EAM (force field) gives PdAl2 [Fm-3m] a stiffness matrix element C11 of 65.15 GPa, a stiffness matrix element C12 of 82.07 GPa and a stiffness matrix element C44 of -43.91 GPa.

DFT-PBEsol predicts that PtSn4 [Ccce] has a cell length a of 6.416 Å, a cell parameter along the b axis of 11.34 Å, a length of lattice vector c of 6.410 Å, a ρ_calc of 9.541 g/cc and a ⟨d_NN⟩ of 2.784 Å. Experiment gives it a = 6.419 Å (298 K, Bond X-ray diffractometry, on the paper's own axes).

DFT-PBEsol predicts that Fe6Co2MnNi [P4mm] has a volume of 11 Å3/atom.

Stillinger-Weber (force field) gives Zn5CdS2Se4 [P1] a Voigt–Reuss–Hill shear modulus of 33.03 GPa, a Young's modulus E in the Hill approximation of 86.06 GPa, a Poisson's ratio (Hill) of 0.303, a speed of sound (longitudinal, polycrystalline) of 4.827 km s⁻¹, a transverse sound velocity v_t of the polycrystalline aggregate of 2.568 km s⁻¹ and a Θ_D (elastic) of 302.0 K.

AM05 predicts that NaAgI6 [P-1] (remark: doubtful: it relaxed to a cell whose proportions differ from the given one's by over 8%) has a volume of 41 Å3/atom.

LAK gives AlB2-type VB2 ((0001)-plane biaxial strain: -1.6%) a mean density of states in a window of roughly ±0.2 eV centred on E_F of 0.395 states/eV per atom, a mean carrier speed at the Fermi energy of 5.034 10⁵ m/s, a strain energy of 10.71 meV per atom and a mean in-plane stress σ_∥ (positive = tensile) of -13.09 GPa.

PET-MAD-S 1.6+D3(BJ) (machine-learned potential) predicts that ZrSnS2Se2 [P3m1] ((0001)-plane biaxial strain: +2.4%) has a strain energy of 12.91 meV per atom and a mean in-plane stress σ_∥ (positive = tensile) of 3.383 GPa.

r²SCAN-L gives CoFeAl [I4mm] a magnetic moment per atom of 1.1 μ_B/atom.

DFT-HSE06 predicts that CaAu4Sb2 [R-3m] has a mean density of states in a window of roughly ±0.2 eV centred on E_F of 0.151 states/eV per atom.

DFT-PBEsol gives AgInTe2 [P3m1] a mean density of states in a window of roughly ±0.2 eV centred on E_F of 0.177 states/eV per atom and a mean carrier speed at the Fermi energy of 2.867 10⁵ m/s.

DFT-r2SCAN gives Mo2Al3 [I4/mmm] a bulk modulus B of 155 GPa.

DFT (LDA) predicts that USn [R-3m] (+2.4% uniaxial strain along [0001], other dimensions held) has a calculated energy band gap of 0.0 eV.